Calculated properties

Mg$_2$BaP$_2$ (space group #164) (+1.5% (0001) biaxial strain) was studied in PBEsol, where its hole mass (harmonic mean over directions) equals 0.351 m_e, its energy relative to the unstrained cell equals 3.779 meV/atom and its mean in-plane stress, positive in tension equals 1.645 GPa.
Within PBEsol, AlGaMgSe$_4$ (space group #82) (pressure: 2 GPa) is found to have a hole mass (harmonic mean over directions) of 1.068 m_e.
SnZrBa$_2$O$_6$ (space group #123) was studied in PBE (remark: doubtful), where its hole mass (harmonic mean over directions) equals 1.157 m_e.
Within r2SCAN, Sn$_3$HfO$_8$ (space group #21) (-2.25% (001) biaxial strain) (remark: doubtful) is found to have a hole mass (harmonic mean over directions) of 2.328 m_e.
Within LDA, boron phosphate (BPO$_4$) (space group #23) (+1.5% axial strain in the [100] direction) (remark: doubtful) is found to have a hole mass (harmonic mean over directions) of 3.422 m_e.
AlSbFe$_2$O$_6$ (space group #146) was studied in PBE (remark: doubtful: the gap is so narrow that the bands may be inverted), where its hole mass (harmonic mean over directions) equals 1.688 m_e.
Within PBE+D3(BJ), HfPtS4 (space group P2/m) is found to have a hole mass (harmonic mean over directions) of 0.570 m_e.
Within optB86b-vdW, monoclinic aluminum niobate (space group #12) (+3% (100) biaxial strain) (remark: doubtful) is found to have a hole mass (harmonic mean over directions) of 3.443 m_e.
Within PBE+D3, Al3AsSb2 (space group P3m1) (-3% biaxial strain in the (10-10) plane, other dimensions held) is found to have a hole mass (harmonic mean over directions) of 0.211 m_e.
Within PBEsol, a sheet of MoW3Te8 is found to have a hole mass (harmonic mean over directions) of 0.478 m_e.
ZnCdMg$_2$Te$_4$ (space group #8) was studied in PBE, where its hole mass (harmonic mean over directions) equals 0.317 m_e and its energy relative to the Pm order with 46% unlike pairs equals -0.646 meV/atom.
TiHf$_3$S$_8$ (space group #164) was studied in r2SCAN+rVV10, where its hole mass (harmonic mean over directions) equals 0.860 m_e.
Within PBE, Al$_2$LuLaO$_6$ (space group #164) (remark: doubtful) is found to have a hole mass (harmonic mean over directions) of 1.910 m_e.
Within PBE, GaPO4 (space group I-4) (remark: doubtful) is found to have a hole mass (harmonic mean over directions) of 5.066 m_e.
Within PBE, sodium disilicate (Na$_2$Si$_2$O$_5$) (space group #37) (+0.5% (001) biaxial strain) (remark: doubtful) is found to have a hole mass (harmonic mean over directions) of 3.934 m_e.
Within non-SCC DFTB+LJ (tight binding), 3R-molybdenum disulfide (space group #160) is found to have a hole mass (harmonic mean over directions) of 0.650 m_e. As measured, MoS2 (2H, P63/mmc) has a hole mass of 0.8 m_e (in the basal plane, 20 K, ARPES).
Ba6SiGeO10 (space group I-42m) (-1% biaxial strain in the (110) plane) was studied in PBEsol (remark: doubtful), where its hole mass (harmonic mean over directions) equals 1.116 m_e.
Within PBEsol, ScLaSe$_3$ (space group #156) is found to have a hole mass (harmonic mean over directions) of 0.476 m_e.
Within WC, Ba3SnTi2O9 (space group P4/mmm) (at 15 GPa) is found to have a hole mass (harmonic mean over directions) of 1.099 m_e.
ScInAlN3 (space group Imm2) was studied in LDA, where its hole mass (harmonic mean over directions) equals 0.496 m_e.
h-boron nitride (-0.8% axial strain in the [11$\bar{2}$0] direction) was studied in SCAN (remark: doubtful), where its hole mass (harmonic mean over directions) equals 0.953 m_e.
Within PBE, PtNa$_2$C$_2$ (space group #164) (remark: doubtful) is found to have a hole mass (harmonic mean over directions) of 0.531 m_e.
Within PBE, CdK$_2$SiSe$_4$ (space group #82) (remark: doubtful) is found to have a hole mass (harmonic mean over directions) of 1.842 m_e.
ZrGeSiO$_6$ (space group #3) was studied in LDA (remark: doubtful), where its hole mass (harmonic mean over directions) equals 2.622 m_e.